First-principles data

We ran DFT (LDA) on Ta4GaTe4Se4 (No. 216) (remark: doubtful) and found that its D(E) averaged from about 0.4 eV below to about 0.4 eV above EF is 0.419 states/eV per atom.
We ran DFT-PBEsol on Sr4As2O (No. 139) (+3% [110] uniaxial strain, lateral dimensions fixed) (remark: without LO-TO splitting) and found that its top zone-centre optical mode is 328 cm⁻¹.
We ran DFT-r2SCAN on a free-standing 2D crystal of Sn2SSe3 (remark: doubtful) and found that its CBM depth below vacuum is 5.16 eV.
We ran DFT (LDA) on Sn3As4 (P63/m) and found that its D(E) averaged from about 0.4 eV below to about 0.4 eV above EF is 0.284 states/eV per atom.
Experiment gives AlN (P63mc) at ambient pressure a volume of 10.43 Å³/atom (diffraction). We ran DFT-r2SCAN on AlN (No. 187) (external pressure of 3 GPa) and found that its atomic volume is 8.7 Å^3/atom.
When a free-standing 2D crystal of BiIn3Se2Te4 is calculated with DFT-PBE (remark: doubtful), the CBM depth below vacuum is 4.81 eV.
We ran DFT-PBEsol on Al2NP (No. 156) and found that its atomic volume is 14.9 Å^3/atom.
When Fe2PtCo (No. 47) is calculated with DFT-PBEsol, the formation energy from the elements is -0.06 eV/atom.
We ran DFT-r2SCAN on SrCa3Zn2P4 (Amm2) and found that its atomic volume is 27.0 Å^3/atom.
When TaCoNiSi2 (I-4m2) (on the lattice of HfCoNiSi2) is calculated with DFT (LDA), the D(E) averaged from about 0.2 eV below to about 0.2 eV above EF is 0.774 states/eV per atom, the spin polarisation of the electronic states near the Fermi level is -4.59 % and the maximum site-projected spin moment is 0.347 μ_B.
We ran DFT-PBEsol on Ga2NAs (No. 160) and found that its atomic volume is 16.6 Å^3/atom.
In experiments on unstrained V3Si (Pm-3n), the band gap is 0 eV (a metal, no gap). We ran DFT-r2SCAN on A15 V3Si (No. 223) (biaxially strained by +0.5% in the (111) plane) and found that its theoretical electronic band gap is 0.00 eV.